InAl3O6 (R3, rhombohedral) by PBE0+D4 => calculated largest gap near E_F 5.972 eV, calculated HOMO-LUMO energy gap ΔE_HL 5.972 eV
RhPt (R-3m, rhombohedral), Rh_Pt⁰, supercell of 32 atoms, under rhodium-rich conditions by PBEsol => E_form -0.07 eV
δ-Ni2Al3(0001) surface, thickness t = 4.9 Å by LDA => work function Φ 4.45 eV
MgTe (F-43m) by PBE0@PBE => calculated largest gap near E_F 3.843 eV, calculated HOMO-LUMO energy gap ΔE_HL 3.843 eV; vs measured: band gap = 3.6 eV
Ni2GeSi (P21), (100) surface, 18.2 Å film by PBE => work function Φ 4.54 eV
Sn2GeSeTe2(11-20) surface (P3m1, trigonal), thickness t = 4.3 Å by PBEsol => ionization potential 4.64 eV
PbGe3 (P-4m2, tetragonal), V_Ge⁰ (next to 2 Ge and 2 Pb), supercell size: 32 atoms by r2SCAN => DOS near E_F (about ±0.4 eV) 0.297 states/eV per atom
InAlAsBi (Pm), neutral As interstitial, 32-atom cell by r2SCAN => max. displacement of host atoms 1.295 Å
Pt3PdSi4 (Pm, monoclinic), V_Pd⁰, 32-atom cell, μ_i = μ_i(pure element) by PBEsol => E_form 1.82 eV
hafnia(010) surface (Pca21, orthorhombic), thickness t = 10.1 Å by HSE06@PBE => electron affinity (EA) 3.01 eV; vs measured: HfO2 (phase not stated): electron affinity = 2.7 eV
InGaPSb (Pmm2, orthorhombic) by vdW-DF2 (remark: doubtful: it includes the strain energy of another functional's geometry) => mixing enthalpy with respect to P-4m2 Ga2PSb and P-4m2 In2PSb 18.80 meV per atom
Cu2Al3, (010) film, ~9 Å thick ({331} of the parent cubic lattice) by PBEsol => work function Φ 4.17 eV
RuIrSi4 (R-3m, rhombohedral) by PBEsol => length of lattice vector a 3.828 Å, c 21.22 Å, density 7.506 g/cm3, mean nearest-neighbour distance 2.453 Å, minimum distance between any two atoms 2.449 Å
PtCuAl2 (P21, monoclinic) by PBEsol => atomic volume 13.9 Å³/atom
zinc blende gallium(III) arsenide (F-43m, cubic), Ga_i⁰, supercell of 54 atoms, under arsenic-rich conditions by PBE+D3 (remark: doubtful: it includes the strain energy of another functional's geometry) => E_form 3.51 eV
TiRuGe (P4/nmm, tetragonal) by PBEsol => DOS near E_F (about ±0.2 eV) 0.447 states/eV per atom
cubic lithium sulphide by PBEsol => direction-averaged optical dielectric constant 3.965, zero-frequency electronic refractive index (directional average) 1.991, refractive index difference n_e − n_o 0.000
W3Ta2MoB2P2 (Pm, monoclinic) by PBEsol => atomic volume 13.1 Å³/atom
B20 nickel monosilicide(001) surface, thickness t = 4.5 Å by r2SCAN (remark: doubtful: it includes the strain energy of another functional's geometry) => specific surface energy 1.03 J/m2
rock salt lead(II) selenide (Fm-3m, cubic), Bi_Pb, 1 out of 16 by r2SCAN => length of lattice vector a 6.173 Å, avg. dopant–NN distance (6 neighbors) 3.020 Å, relative change in mean atomic volume -0.255 %
Al6PAs3Sb2 (P1, triclinic) by PBEsol0 => calculated largest gap near E_F 1.973 eV, calculated HOMO-LUMO energy gap ΔE_HL 1.973 eV
Al2TeSe, Se_Te⁰ in a sheet, 36-atom cell, μ_i = μ_i(pure element) by r2SCAN => E_form -0.91 eV
MnFePdSi (F-43m, cubic) by PBEsol => C12 183.9 GPa, C44 99.19 GPa, largest local spin magnetic moment μ_spin 3.110 Bohr magnetons, Voigt-Reuss-Hill Poisson ratio ν_VRH 0.350, polycrystalline longitudinal sound velocity 6.074 km/s, polycrystalline transverse sound velocity 2.916 km/s
InGaBP3 (P3m1, trigonal) by PET-OMat-S (machine-learned potential) => ΔH_f -0.03 eV/atom